First-principles data

With DFT (PBEsol), we obtain for NaAg3HfTe4 (P-43m) (+1.6% uniaxial strain along [001]) a volume of 31 Å³/atom.
With DFT (PBEsol), we obtain for tetragonal Ga4V5 (I4/mmm, No. 139) (+0.75% (001) biaxial strain) a volume of 14 Å³/atom.
Calculations on orthorhombic Pb3CdSSe3 (Immm, No. 71) (Imm2-ordered, unlike-pair fraction 42%) with DFT (PBEsol) yield a volume of 26 Å³/atom.
With HSE06+D3, we obtain for CAl4Cl6O (R3m) (at 0.5 GPa) a volume of 26 Å³/atom.
With PET-MAD-S 1.6 (machine-learned potential), we obtain for tetragonal CuPd2Sn (P4/mmm, No. 123) a volume of 15 Å³/atom.
With MACE-MPA-0+D3(BJ) (machine-learned potential), we obtain for orthorhombic SnSiO4 (Pmmm, No. 47) a volume of 10 Å³/atom.
With DFT (PBEsol), we obtain for Mg4Hf4Cu3AgAu4 (P-43m) a volume of 17 Å³/atom.
With WC, we obtain for LiGaCl4 (I-4) a volume of 29 Å³/atom.
With DFT (r2SCAN), we obtain for Pd2CuSn4 (C2/m) a volume of 21 Å³/atom.
With r²SCAN+D3(BJ), we obtain for triclinic C7H7N5O2S (P-1, No. 2) a volume of 10 Å³/atom. In experiments on it, the volume is 10.99 Å³/atom (296 K, diffraction).
With DFT (PBEsol), we obtain for tetragonal Pt7Cr (I4/mmm, No. 139) (under uniaxial strain of +3% in the [001] direction) a volume of 15 Å³/atom.
Calculations on orthorhombic Ga2Te5 (Cmc21, No. 36) with r²SCAN+D3(BJ) yield a volume of 32 Å³/atom.
Calculations on C4H6N2Se3 (P21/c) with PET-MAD-S 1.6+D3(BJ) (machine-learned potential) yield a volume of 13 Å³/atom.
With PET-OMat-S+D3(BJ) (machine-learned potential), we obtain for tetragonal KRbBrI (P4/mmm, No. 123) (+0.8% (110) biaxial strain) a volume of 43 Å³/atom.
With MACE-MPA-0 (machine-learned potential), we obtain for monoclinic TaCaBa2O6 (C2/m, No. 12) (+1% (001) biaxial strain) a volume of 16 Å³/atom.
With HSE06+D3(BJ), we obtain for hexagonal VNb3S8 (P-6m2, No. 187) a volume of 18 Å³/atom.
With MS-B86bl, we obtain for hexagonal HgKRbSb (P-6m2, No. 187) a volume of 41 Å³/atom.
Calculations on Ti5NbCo6 (Immm) with hybrid DFT (HSE06) yield a volume of 13 Å³/atom.
With EAM (force field), we obtain for monoclinic NiW3Ti2 (C2, No. 5) (external pressure of 4 GPa) (remark: doubtful) a volume of 16 Å³/atom.
Calculations on trigonal BiZnCsBr6 (P-31c, No. 163) with DFT (r2SCAN) yield a volume of 40 Å³/atom.
With DFT (PBEsol), we obtain for tetragonal PbMgP2 (I-42d, No. 122) (under uniaxial strain of +1.6% in the [001] direction) a volume of 26 Å³/atom.
With SevenNet-0 (machine-learned potential), we obtain for Fe5Ir (Amm2) (remark: doubtful: it relaxed to a cell whose proportions differ from the given one's by over 8%) a volume of 12 Å³/atom.
With MACE-MPA-0 (machine-learned potential), we obtain for tetragonal SnAsO4 (I-4m2, No. 119) a volume of 13 Å³/atom.
Calculations on tetragonal ZrCuF6 (I4/m, No. 87) with rev-vdW-DF2 yield a volume of 16 Å³/atom.
Calculations on monoclinic PtNi (P2/m, No. 10) (under uniaxial strain of +3% in the [001] direction) with MEAM (force field) yield a volume of 13 Å³/atom.
With DFT (r2SCAN), we obtain for rhombohedral Pd2SiGe2 (R3m, No. 160) a volume of 21 Å³/atom.
With DFT (r2SCAN), we obtain for trigonal Ga2YbP2 (P-3m1, No. 164) a volume of 19 Å³/atom.
Calculations on Mg4Pd2GaAl (P-6m2) with DFT (r2SCAN) yield a volume of 18 Å³/atom.
With DFT (r2SCAN), we obtain for monoclinic La4GeP2Se (P2/m, No. 10) a volume of 29 Å³/atom.
With DFT (r2SCAN), we obtain for Ca5S4Se (C2/m) a volume of 24 Å³/atom.
Calculations on Sc2SSeTe (Pm) with rev-vdW-DF2 yield a volume of 25 Å³/atom.
With DFT (PBEsol), we obtain for triclinic SnBi2TeSe4 (P1, No. 1) a volume of 33 Å³/atom.